Calculated properties

Crystal  Space group  Case  observed  Theory  Remark  Result
TiVSn$_2$S$_8$  P2/m, No. 10  -  -  rVV10  -  heat of formation -0.78 eV/atom
CeGaO3  Pnma  (001) surface, 5.4 Å film  -  HSE06  -  net magnetic moment μ 0.20 μ_B/atom
MgZn3W4O16  C2  -  -  PBEsol  -  atomic volume 11.0 Å³ per atom
Ba3SiS2O3  R3m  -  -  HSE06  doubtful: the cell and its end members may not have kept one structure  mixing energy relative to Ba$_3$SiO$_5$ and Ba$_3$SiS$_5$ in the P$\bar{4}$3m structure -2.036 meV/atom
Zr$_3$Ti$_2$N$_5$  C2/m, No. 12  -  -  optPBE-vdW  -  DOS near E$_F$ (about ±0.4 eV) 0.392 states/eV per atom
GaO (010) surface  Immm, No. 71  t$_{film}$ = 9.9 Å  -  HISS  -  computed band gap 3.82 eV
Y3Si4  Cmcm  neutral Y interstitial, 28-atom cell  -  r2SCAN  -  max. displacement of host atoms 1.973 Å
La$_3$BiS$_2$ (11$\bar{2}$0) surface  P$\bar{3}$m1, No. 164  t$_{film}$ = 8.6 Å  -  TASK  -  electron work function 2.07 eV
Pt$_9$ZnIn$_2$  P4/mmm, No. 123  In-site Ag ($\mathrm{Ag_{In}}$), 1 out of 4  -  HSE12s  -  DOS near E$_F$ (about ±0.4 eV) 0.623 states/eV per atom
TaMoCuAl8  Cm  neutral Al vacancy (next to 8 Al, 2 Mo and 2 Ta), 33-atom cell, from the pure elements  -  PBEsol  -  formation energy 2.05 eV
ZrWCoSi2  I-4m2  (100) surface, 7.5 Å film  -  PBEsol  -  computed band gap 0.00 eV
LiMgN  F-43m  (110) surface, 5.3 Å film  bulk LiMgN (alloy, Fm-3m): band gap 3.3 eV  LDA  -  computed minimum vertical band gap 1.163 eV
Pb$_4$SnGeBr$_{12}$  C2/m, No. 12  -  -  r2SCAN0+SOC  doubtful: it includes the strain energy of another functional's geometry  mixing energy relative to Pb$_2$SnBr$_6$ and Pb$_2$GeBr$_6$ in the R$\bar{3}$m structure -0.851 meV/atom
HfCu$_2$Si$_2$ (100) surface  I4/mmm, No. 139  t$_{film}$ = 5.5 Å  -  LDA  doubtful: it includes the strain energy of another functional's geometry  specific surface energy 2.24 J m⁻²
Fe$_2$O$_3$ (10$\bar{1}$1) surface  R$\bar{3}$c, No. 167  t$_{film}$ = 5.8 Å  -  PBEsol  -  mean nearest-neighbor separation 1.811 Å; height difference between the highest and lowest nuclei in the film 5.407 Å; minimum nearest-neighbour distance 1.763 Å
CsZnAs  C2/m, No. 12  As-site Sn ($\mathrm{Sn_{As}}$), 1 out of 12  -  HSE06  doubtful: it includes the strain energy of another functional's geometry  substitution energy 1.88 eV